Simulation summary

tetragonal Ag1 Ga2 Pd1 [P4/mmm]
functional: HSE03
remark: doubtful
⟨v_F⟩: 10.86 10⁵ m/s

tetragonal Ag1 Ca1 Cl4 [I4/mcm]
functional: SevenNet-l3i5 (machine-learned potential)
atomic volume: 25.1 Å³/atom

Sr2AlNbO6 [Fm-3m], +1.5% biaxial strain in the (111) plane
functional: r²SCAN+rVV10
remark: doubtful: the result may have an error that comes from the set-up or the analysis
m_e*: 0.96 mₑ

Fe6AlGe2 [P-62m]
functional: MACE-MPA-0 (machine-learned potential)
elastic stiffness constant C44: 44.59 GPa
ν (Hill average): 0.392
polycrystalline longitudinal sound velocity: 5.138 km s⁻¹
polycrystalline transverse sound velocity: 2.164 km s⁻¹
Θ_D (elastic): 313.8 K

triclinic C1 Ni1 O5 [P1], AFM ↑↑↓↓
functional: HSE
net magnetization: 0.00 Bohr magnetons per atom

monoclinic Eu1 Mg5 [C2/m]
functional: MACE-MPA-0 (machine-learned potential)
remark: doubtful: it relaxed to a cell whose proportions differ from the given one's by over 8%
atomic volume: 26.1 Å³/atom
measured: Eu1 Mg5 (P63/mmc): volume = 28.07 Å³/atom (diffraction)

trigonal Ag2 N2 Ti1 [P-3m1]
functional: PET-MAD-S 1.6 (machine-learned potential)
isotropic shear modulus μ (Hill approximation): 55.51 GPa
Young's modulus E in the Hill approximation: 148.2 GPa
elastic stiffness constant C11: 263.9 GPa
elastic stiffness constant C12: 90.89 GPa
elastic stiffness constant C13: 104.1 GPa
elastic stiffness constant C33: 223.0 GPa

rhombohedral ordered GaAs0.5Sb0.5 [R3m], (10-10) in-plane biaxial strain of +2%
functional: GGA-PBEsol
cell length c: 41.65 Å
D_calc: 5.304 g/cm3
average nearest-neighbour interatomic distance: 2.535 Å
shortest Ga–X distance (X in the first shell): 2.479 Å
longest Ga bond length in the first coordination shell: 2.692 Å
ε_zz (z normal to the (10-10) plane): -1.241 %